Simulation summary

Within HSE06 hybrid DFT, ZnPb4SSe4 in #44 is found to have a calculated band gap of 0.7 eV.
Within SCAN+rVV10, WO3 in P-421m (+1.5% biaxial strain in the (001) plane, other dimensions held) is found to have a calculated band gap of 1.8 eV. As measured, unstrained WO3 (phase not stated) has a band gap of 2.7 eV (indirect, approximate).
Within DFT (PBEsol), Ru2AlSi2 in P-3m1 (on the lattice of Co2AlSi2) is found to have a calculated band gap of 0.0 eV.
hexagonal NbSi2 was studied in r2SCAN meta-GGA, where its calculated band gap equals 0.0 eV. As measured, NbSi2 (P6222) has a band gap of 0 eV (a metal, no gap).
Within HSE06 hybrid DFT, α-Zn2V2O7 is found to have a calculated band gap of 4.0 eV.
Within r2SCAN meta-GGA, CaS2 in Immm (on the lattice of BaS2) is found to have a calculated band gap of 1.1 eV.
Ca3GaO in Pm-3m was studied in TM, where its calculated band gap equals 0.0 eV.
TiSnO4 in #65 (in the HfSnO4 lattice) was studied in DD-RSH-CAM, where its calculated band gap equals 4.0 eV.
Within DFT-LDA, I8BrCl3 in #1 (biaxial ε∥ = -0.75%, (100) plane) is found to have a calculated band gap of 1.2 eV.
LiCN in #59 was studied in DD-PBE0, where its calculated band gap equals 7.7 eV.
Within r2SCAN+D3(BJ)-ATM, Zr3Ti3C4 in C2 (on the lattice of Zr3Mo3C4) is found to have a calculated band gap of 0.0 eV.
Within DFT (PBEsol), Hg4Se3Te in #160 is found to have a calculated band gap of 0.0 eV.
Within SCAN, Cd3Zn3S4Se2 in #156 is found to have a calculated band gap of 1.6 eV.
Within r2SCAN meta-GGA, Mg3Cu4S5Se2 in #160 is found to have a calculated band gap of 0.0 eV.
Within evGW0@PBEsol, RbBa2TaO5 in #71 (biaxial ε∥ = -0.8%, (010) plane) is found to have a calculated band gap of 5.0 eV.
Within DFT (PBEsol), Mg4HgSeTe4 in I-4 is found to have a calculated band gap of 1.6 eV.
Ti3RuCd2 in #123 was studied in r2SCAN-L, where its calculated band gap equals 0.0 eV.
W2Se3Te in P3m1 (+3% biaxial strain in the (0001) plane, other dimensions held) was studied in GLLB-SC, where its calculated band gap equals 0.6 eV.
Cs2HfCl4Br2 in #12 was studied in DD-RSH-CAM+SOC, where its calculated band gap equals 6.7 eV.
Cu2CdSiSe4 in Pmn21 (+2% uniaxial strain along [100]) was studied in GLLB-SC, where its calculated band gap equals 1.5 eV.
Within WC, K3Nb2BiO9 in #164 is found to have a calculated band gap of 1.5 eV.
CuInSn in #131 (in the AuInSn lattice) was studied in HSE06 hybrid DFT, where its calculated band gap equals 0.0 eV.
HfS2 in #166 (at a pressure of 0.5 GPa) was studied in vdW-DF2, where its calculated band gap equals 1.1 eV. When HfS2 (C6) at ambient pressure is measured, the band gap is 1.96 eV (indirect).
Within HSE06 hybrid DFT, YSc2InN4 in #99 (biaxial ε∥ = +2.25%, (001) plane) is found to have a calculated band gap of 1.5 eV.